{"compound": "AlGaSc2N4", "space_group": "No. 44", "method": "PBE0", "computed band gap [eV]": 2.59}
{"compound": "CdCl2-type NiCl2", "system": "+2% biaxial strain in the (0001) plane, other dimensions held", "method": "r²SCAN+rVV10", "net moment [μB/atom]": 0.67}
{"compound": "AlScYN3", "space_group": "No. 12", "system": "at 3 GPa", "method": "DFT (PBE)", "lattice constant a [Å]": 10.63, "lattice constant b [Å]": 3.244, "lattice constant c [Å]": 8.858, "density [g/cm³]": 4.838, "mean distance to the nearest neighbour [Å]": 2.101, "shortest distance from Y to its first shell of neighbours [Å]": 2.306}
{"compound": "HfAl2SrO6", "space_group": "No. 123", "method": "revPBE", "volume [Å³/atom]": 10.5}
{"compound": "SnPSe3", "space_group": "No. 14", "system": "-2% uniaxial strain along [100]", "method": "HSEsol", "computed band gap [eV]": 1.89, "lab value": "unstrained SnPSe3 (P21/c): band gap 1.73 eV (single crystal)"}
{"compound": "InTe", "space_group": "No. 194", "method": "HSEsol", "computed band gap [eV]": 0.76, "lab value": "InTe (P63/mmc): band gap 2.1 eV (film, 1 layer, scanning tunnelling spectroscopy)"}
{"compound": "LiBPbO4", "space_group": "No. 82", "method": "DFT (PBEsol)", "elastic Debye temperature [K]": 351.3}
{"compound": "CaF2", "space_group": "No. 136", "system": "+1.2% biaxial strain in the (001) plane", "method": "PET-MAD-S 1.6+D3(BJ) (machine-learned potential)", "volume [Å³/atom]": 16.0, "lab value": "unstrained CaF2 (Fm-3m): volume 13.50 Å³/atom (100 K, diffraction)"}